Computed values

When Hf2FeCoNi5 in P-1 is calculated with PBEsol+DMFT, the calculated band-gap energy is 0.00 eV.
When the (110) surface of YAg2In in Fm-3m (7.3 Å film) is calculated with LDA, the calculated band-gap energy is 0.00 eV.
We ran HISS on a (100)-oriented film of Rh3Sn4 (≈12 Å thick, Rh → Co substitution at the outermost Rh sites) and found that its calculated band-gap energy is 0.00 eV.
We ran HSE12s on a (10-10)-oriented film of Mg3Y3Ir2Au (roughly 13 angstroms thick, using the ordered phase's crystallographic axes) and found that its calculated band-gap energy is 0.00 eV.
When Li3Ba2TaN4 in C2/c is calculated with HSE, the calculated band-gap energy is 3.43 eV.
We ran GAM on the (100) surface of CaRhSiN in P4/nmm (3.9 Å film) and found that its calculated band-gap energy is 0.00 eV.
We ran N12 on the (110) facet of AgCu2Zn3 in P4/mmm (slab thickness = 8.0 Å) and found that its calculated band-gap energy is 0.00 eV.
When the (10-10) surface of Sc3Cu4Si2 in P-62m (5.5 Å film) is calculated with GGA-PBEsol, the calculated band-gap energy is 0.00 eV.
We ran LDA on Sr3CaO4 in Pm-3m and found that its calculated band-gap energy is 3.17 eV.
We ran SOGGA on V2MoRu3 in P4/mmm and found that its calculated band-gap energy is 0.00 eV.
We ran HSE on anatase TiO2 and found that its calculated band-gap energy is 3.62 eV. When it is measured, the band gap is 3.2 eV (anatase).
When the (010) facet of Bi3PS3 in P21/m (slab thickness = 10.2 Å) is calculated with PBEsol+D3(BJ), the calculated band-gap energy is 0.22 eV.
We ran LDA on Na2CuCaYS4 in P-42m and found that its calculated band-gap energy is 1.46 eV.
We ran HSEsol on the (100) facet of LaPdSb2 in P4/nmm (slab thickness = 6.7 Å) and found that its calculated band-gap energy is 0.00 eV.
When the (110) facet of BaCoTaO5 in C2/c (slab thickness = 10.6 Å) is calculated with HSE03, the calculated band-gap energy is 2.75 eV.
We ran LAK on Pd2OCl2 in I41/amd and found that its calculated band-gap energy is 1.23 eV.
We ran r2SCAN+SOC on the (10-10) facet of Sc2PdGa3 in P63/mmc (slab thickness = 13.7 Å) and found that its calculated band-gap energy is 0.00 eV.
When Mo4GaGeC2 in P-6m2 is calculated with HISS, the calculated band-gap energy is 0.00 eV.
When CsBiN in C2/m is calculated with GGA-PBEsol, the calculated band-gap energy is 0.00 eV.
We ran HSE03 on the (100) surface of MgCd2SSe2 in Cmc21 (6.3 Å film) and found that its calculated band-gap energy is 2.94 eV.
We ran HSE on a (010)-oriented film of Ga3Al2NP4 (roughly 8 angstroms thick, using the ordered phase's crystallographic axes) and found that its calculated band-gap energy is 2.26 eV.
When the (100) facet of Ba3Sn2 in P43212 (slab thickness = 9.8 Å) is calculated with LDA, the calculated band-gap energy is 0.00 eV.
When the (001) facet of KLiO in Cmce (slab thickness = 6.4 Å) is calculated with GGA-PBEsol, the calculated band-gap energy is 1.92 eV.
When the (100) facet of Pd3In2As in Cmc21 (slab thickness = 11.6 Å) is calculated with HISS, the calculated band-gap energy is 0.00 eV.